First-principles data

TaMo3S8 (P-6m2), +4.5% biaxial strain parallel to (0001), zero out-of-plane strain; PBE+D3(BJ); mean nearest-neighbour (NN) spacing 2.453 angstrom; shortest Mo nearest-neighbour distance 2.444 angstrom; longest Mo bond length in the first coordination shell 2.446 angstrom
La2AuZn (P4/mmm), +1.6% (001) biaxial strain; PBE; length of lattice vector a 3.855 angstrom; lattice parameter c 7.343 angstrom; D_calc 8.219 g cm⁻³; mean nearest-neighbour (NN) spacing 3.285 angstrom; shortest Zn nearest-neighbour distance 3.284 angstrom; longest Zn bond length in the first coordination shell 3.284 angstrom
hexagonal La2O3 (P-3m1), uniaxially strained by +2% along [1-100]; PBE; V/N 16.7 A^3/atom [experiment: unstrained La2O3 (Ia-3): volume = 18.62 Å³/atom (diffraction)]
Ba2CrReO6 (Fm-3m); revTPSS (remark: doubtful: it includes the strain energy of another functional's geometry); E_form -2.25 eV/atom
gamma-Ge3N4 (Fd-3m), -0.75% (001) biaxial strain; PBE+D3(BJ); strain-induced change in total energy 1.487 meV atom⁻¹; mean in-plane stress σ∥ (positive = tensile) -3.011 GPa
TaP (I4_1md); rev-vdW-DF2; calculated energy gap 0.00 eV [experiment: band gap = 0 eV (metallic, no gap)]
rock-salt CaSe (Fm-3m), P = 0.5 GPa; PW91; me* 0.40 m0
NiAs-type TiS; MS2; electronic DOS in a window of about ±0.2 eV centered on the Fermi energy 0.499 states/eV per atom
MoSeTe (P-3m1); MACE-MPA-0 (machine-learned potential) (remark: doubtful: it includes the strain energy of another functional's geometry); E_form -0.45 eV/atom
rock-salt TiC, uniaxially strained by +1% along [001]; PBE; lowest optical-branch frequency at the BZ center (negative for an imaginary mode) 490.3 cm-1
InGa3Al2As6 (P3m1), +0.5% (11-20) biaxial strain; HSE06@PBE; calculated energy gap 0.97 eV
baddeleyite-type TiO2 (P21/c), -0.8% biaxial strain in the (001) plane; PBEsol; V/N 9.5 A^3/atom [experiment: unstrained TiO2 (P21/c): volume = 8.68 Å³/atom (diffraction)]
W2MoSi6 (C222), -2% (001) biaxial strain; PET-OMat-S (machine-learned potential); V/N 13.3 A^3/atom
HfZrN2 (P4/mmm); LDA; electronic DOS in a window of about ±0.2 eV centered on the Fermi energy 0.318 states/eV per atom; average Fermi velocity 9.890 10⁵ m/s
Al4SeS3 (P-3m1), ordered, space group P-3m1, 0% unlike pairs; PBE+D3(BJ); E − E(P3m1 ordering) -0.172 meV atom⁻¹
BaAg5 (P6/mmm), +0.8% (0001) biaxial strain; PET-OMat-S (machine-learned potential); strain-induced change in total energy 0.579 meV atom⁻¹; mean in-plane stress σ∥ (positive = tensile) 0.484 GPa